Calculations on Fe3NiB4 (Pm) with SevenNet-0 (machine-learned potential) yield a ΔH$_{f}$ of -0.4 eV/atom.
Calculations on ordered GaP$_{0.5}$As$_{0.5}$ (Cm) ((100) plane strained biaxially by -2%) with PBEsol yield an electron effective mass of 0.35 m₀.
Calculations on Ta$_{2}$MoC$_{3}$ (C2/m) (under uniaxial strain of -0.75% in the [001] direction) with r²SCAN yield a density of electronic states g(E) within roughly 0.4 eV on either side of the Fermi level of 0.384 states/eV per atom, a strain energy per atom of 0.904 meV/atom and a σ (uniaxial, tension positive) of -3.589 GPa.
Calculations on ordered Ti$_{0.5}$Zr$_{0.5}$C (P6$_{3}$mc) with PBE (remark: doubtful: it includes the strain energy of another functional's geometry) yield a ΔH$_{f}$ of -0.4 eV/atom.
Calculations on antifluorite dimagnesium stannide with PBEsol yield a calculated density of 3.629 g/cm^3, a mean nearest-neighbour (NN) spacing of 2.919 Å, an a of 6.741 Å and a ⟨d⟩ from the Sn site to its 8 NNs of 2.919 Å. In experiments on Mg2Sn (Fm-3m), the density is 3.6 g/cm³ (antifluorite) and a = 6.765 Å (300 K).
With PBEsol, we obtain for NaMgAs (P4/nmm) ((001) plane strained biaxially by -2.25%, remaining dimensions unchanged) a mean nearest-neighbour (NN) spacing of 2.755 Å, a shortest bond length from Na to its first coordination sphere of 2.940 Å and a first-shell Na bond distance (max.) of 3.582 Å.
With MACE-MPA-0 (machine-learned potential), we obtain for Al8As7Sb (Pm) (-1.2% uniaxial strain along [010]) a strain energy per atom of 1.004 meV/atom and a σ (uniaxial, tension positive) of -1.094 GPa.
Calculations on WTeO6 (P4/mmm) (at 5 GPa) with LDA yield an atomic volume of 13 Å3/atom.
Calculations on HfWO$_{4}$ (P2$_{1}$) (under uniaxial strain of +1.2% in the [100] direction) with PBE yield a strain energy per atom of 1.135 meV/atom and a σ (uniaxial, tension positive) of 2.919 GPa.
Calculations on SnCSi$_{2}$O$_{8}$ (P3) with PBE yield a calculated density of 2.849 g/cm^3, a mean nearest-neighbour (NN) spacing of 1.549 Å, an a of 4.954 Å, a lattice parameter c of 8.634 Å and a ⟨d⟩ from the Sn site to its 4 NNs of 1.980 Å.
With PBE, we obtain for MnP-type FeAs (Pnma) (remark: doubtful: the average over energy may be far from the value at the Fermi level itself, and can even change the other way) a density of electronic states g(E) within roughly 0.4 eV on either side of the Fermi level of 0.584 states/eV per atom.
With Vashishta (force field), we obtain for 14H-SiC (P3m1) (at 2.5 GPa) an atomic volume of 10 Å3/atom. When SiC (P3m1) at ambient pressure is measured, the volume is 10.35 Å³/atom (diffraction).
Calculations on wurtzite lithium fluoride (P6$_{3}$mc) with B3LYP yield a calculated bandgap of 10.4 eV. Experiment gives LiF (Fm-3m) a band gap of 13.6 eV (direct, at zone centre).
With PBEsol, we obtain for Ti$_{4}$CdAlC$_{2}$ (P$\bar{6}$m2) ((10$\bar{1}$0) plane strained biaxially by -1.6%) a lattice parameter c of 13.78 Å, a calculated density of 5.355 g/cm^3, a mean nearest-neighbour (NN) spacing of 2.283 Å, a shortest bond length from Cd to its first coordination sphere of 2.978 Å, a first-shell Cd bond distance (max.) of 3.056 Å and a strain along the (10$\bar{1}$0) plane normal of 0.774 %.
Calculations on Mg$_{4}$GeSiO$_{8}$ (P3m1) with SevenNet-0 (machine-learned potential) yield a ΔH$_{f}$ of -2.6 eV/atom.
With PBE, we obtain for RbZnScN$_{2}$ (P$\bar{4}$m2) a calculated density of 3.818 g/cm^3, a mean nearest-neighbour (NN) spacing of 2.317 Å, an a of 3.843 Å, a lattice parameter c of 6.590 Å and a ⟨d⟩ from the Zn site to its 4 NNs of 2.134 Å.